DFT results

Within DFT (PBEsol), Li3Sb (Fm-3m) (-1.6% uniaxial strain along [110]) is found to have a Poisson's ratio (Voigt–Reuss–Hill average) of 0.179, an isotropic aggregate VP of 4.569 km s⁻¹, a speed of sound (shear waves, polycrystal) of 2.856 km s⁻¹ and a Debye temperature derived from elastic moduli of 365.1 K.
Within DFT-LDA, rock-salt SrS (Fm-3m) is found to have a Poisson's ratio (Voigt–Reuss–Hill average) of 0.238, an isotropic aggregate VP of 5.285 km s⁻¹, a speed of sound (shear waves, polycrystal) of 3.097 km s⁻¹ and a Debye temperature derived from elastic moduli of 346.3 K.
NbZn2 (#227) was studied in DFT (PBE), where its Poisson's ratio (Voigt–Reuss–Hill average) equals 0.229, its isotropic aggregate VP equals 5.974 km s⁻¹, its speed of sound (shear waves, polycrystal) equals 3.543 km s⁻¹ and its Debye temperature derived from elastic moduli equals 474.6 K.
vacancy-ordered double perovskite rubidium hexachloroplatinate was studied in DFT (PBEsol), where its Poisson's ratio (Voigt–Reuss–Hill average) equals 0.260, its isotropic aggregate VP equals 2.493 km s⁻¹, its speed of sound (shear waves, polycrystal) equals 1.421 km s⁻¹ and its Debye temperature derived from elastic moduli equals 157.0 K.
Experimentally, ScAl3 (Pm-3m) has a Poisson's ratio of 0.22 (L1_2, 298 K). Within DFT (PBEsol), L12 scandium trialuminide is found to have a Poisson's ratio (Voigt–Reuss–Hill average) of 0.183, an isotropic aggregate VP of 7.816 km s⁻¹, a speed of sound (shear waves, polycrystal) of 4.867 km s⁻¹ and a Debye temperature derived from elastic moduli of 623.0 K.
In3BSb4 (#215) was studied in DFT (PBEsol), where its Poisson's ratio (Voigt–Reuss–Hill average) equals 0.300, its Vickers hardness predicted by an empirical model equals 3.602 GPa, its isotropic aggregate VP equals 3.767 km s⁻¹, its speed of sound (shear waves, polycrystal) equals 2.015 km s⁻¹ and its Debye temperature derived from elastic moduli equals 216.2 K.
rock salt barium sulfide (#225) (at 0.5 GPa) was studied in DFT (PBEsol), where its Poisson's ratio (Voigt–Reuss–Hill average) equals 0.271, its isotropic aggregate VP equals 4.335 km s⁻¹, its speed of sound (shear waves, polycrystal) equals 2.429 km s⁻¹ and its Debye temperature derived from elastic moduli equals 255.2 K.
Within DFT-LDA, C15 HfNi2 (Fd-3m) is found to have a Poisson's ratio (Voigt–Reuss–Hill average) of 0.305, an isotropic aggregate VP of 5.201 km s⁻¹, a speed of sound (shear waves, polycrystal) of 2.754 km s⁻¹ and a Debye temperature derived from elastic moduli of 391.0 K.
As measured, RbCl (B1, Fm-3m) at ambient pressure has a longitudinal speed of sound of 3.09 km/s (polycrystal). As measured, RbCl (Fm-3m) at ambient pressure has a Poisson's ratio of 0.297 (isotropic average of measured elastic constants) and a transverse speed of sound of 1.66 km/s (at 298 K). As measured, RbCl (NaCl structure, Fm-3m) at ambient pressure has a Debye temperature of 169 K (298 K, from elastic constants, from room-temperature elastic constants). rock salt rubidium chloride (#225) (at 2 GPa) was studied in DFT (PBEsol), where its Poisson's ratio (Voigt–Reuss–Hill average) equals 0.338, its isotropic aggregate VP equals 3.517 km s⁻¹, its speed of sound (shear waves, polycrystal) equals 1.739 km s⁻¹ and its Debye temperature derived from elastic moduli equals 183.4 K.
Experimentally, CoSbS (orthorhombic Pbca) has a Debye temperature of 426 K (single crystal, calorimetric, heat capacity). Experimentally, CoSbS (phase not stated) has a longitudinal speed of sound of 5878 m/s (ultrasonic) and a transverse speed of sound of 3542 m/s (ultrasonic). CoSbS (P213) was studied in DFT (PBEsol), where its Poisson's ratio (Voigt–Reuss–Hill average) equals 0.221, its isotropic aggregate VP equals 5.915 km s⁻¹, its speed of sound (shear waves, polycrystal) equals 3.539 km s⁻¹ and its Debye temperature derived from elastic moduli equals 463.9 K.
ordered Ta0.5Nb0.5Mo (#10) was studied in DFT (PBEsol), where its Poisson's ratio (Voigt–Reuss–Hill average) equals 0.343, its isotropic aggregate VP equals 5.436 km s⁻¹, its speed of sound (shear waves, polycrystal) equals 2.660 km s⁻¹ and its Debye temperature derived from elastic moduli equals 350.8 K.
When PbF2 (cubic, Fm-3m) at ambient pressure is measured, the Debye temperature is 219 K. When PbF2 (fluorite, Fm-3m) at ambient pressure is measured, the Poisson's ratio is 0.334 (single crystal, 298 K, Hill average of single-crystal constants, resonance), the longitudinal speed of sound is 3.431 km/s (single crystal, 300 K, Hill average of single-crystal constants, ultrasonic pulse) and the transverse speed of sound is 1.72 km/s (polycrystal). Within DFT (PBEsol), cubic lead fluoride (at 5 GPa) is found to have a Poisson's ratio (Voigt–Reuss–Hill average) of 0.388, an isotropic aggregate VP of 3.957 km s⁻¹, a speed of sound (shear waves, polycrystal) of 1.692 km s⁻¹ and a Debye temperature derived from elastic moduli of 225.4 K.
cubic perovskite potassium calcium fluoride was studied in DFT (PBEsol), where its Poisson's ratio (Voigt–Reuss–Hill average) equals 0.285, its isotropic aggregate VP equals 5.813 km s⁻¹, its speed of sound (shear waves, polycrystal) equals 3.189 km s⁻¹ and its Debye temperature derived from elastic moduli equals 410.3 K.
rock salt cesium hydride was studied in PET-OMAD-S (machine-learned potential), where its Poisson's ratio (Voigt–Reuss–Hill average) equals 0.213, its isotropic aggregate VP equals 2.234 km s⁻¹, its speed of sound (shear waves, polycrystal) equals 1.349 km s⁻¹ and its Debye temperature derived from elastic moduli equals 142.0 K.
As measured, BN (F-43m) has a Poisson's ratio of 0.15 (cubic), a Knoop hardness of 4700 kgf/mm² (cubic, 298 K), a longitudinal speed of sound of 16365 m/s (cubic, polycrystal, sintered single-phase compact), a transverse speed of sound of 11200 m/s (zinc blende, orientational average, inelastic X-ray scattering) and a Debye temperature of 1860 K (calorimetric, T→0 limit from published cryogenic heat capacities). cubic boron nitride was studied in DFT-LDA, where its Poisson's ratio (Voigt–Reuss–Hill average) equals 0.124, its Vickers hardness predicted by an empirical model equals 60.73 GPa, its isotropic aggregate VP equals 16.18 km s⁻¹, its speed of sound (shear waves, polycrystal) equals 10.60 km s⁻¹ and its Debye temperature derived from elastic moduli equals 1929 K.
In experiments on CdSe (P63mc), the Poisson's ratio is 0.37, the longitudinal speed of sound is 3.86 km/s (300 K), the transverse speed of sound is 1.54 km/s (300 K) and the Debye temperature is 180 K. Within DFT (PBEsol), zinc-blende CdSe (F-43m) is found to have a Poisson's ratio (Voigt–Reuss–Hill average) of 0.367, an isotropic aggregate VP of 3.598 km s⁻¹, a speed of sound (shear waves, polycrystal) of 1.649 km s⁻¹ and a Debye temperature derived from elastic moduli of 181.7 K.